Simulation summary

## orthorhombic PdAu₃ (Pmm2)
SCAN results
average volume per atom: 16.5 Å³/atom

## rhombohedral ordered Mg₀.₅Zn₀.₅Se (R3̄m)
LDA results
average volume per atom: 18.8 Å³/atom

## monoclinic SnPt₃S₈ (C2/m)
r2SCAN+D3(BJ)-ATM results
average volume per atom: 20.2 Å³/atom

## CaIn2S4 (Fd-3m)
SevenNet-0+D3(BJ) (machine-learned potential) results
average volume per atom: 24.7 Å³/atom
measured: volume = 22.33 Å³/atom (diffraction)